First-principles data

At the GW (G₀W₀@r²SCAN) level, CdPb3S2Se2 (space group R3m, #160) ((11-20) biaxial strain, ε = -1.5%) shows a calculated band gap of 0.98 eV.

At the ωB97X level, powellite (calcium molybdate) (+6.75% [110]/[001] shear strain) shows a calculated band gap of 10.19 eV. In experiments on unstrained CaMoO4 (I41/a), the band gap is 4.76 eV (single crystal, optical absorption edge).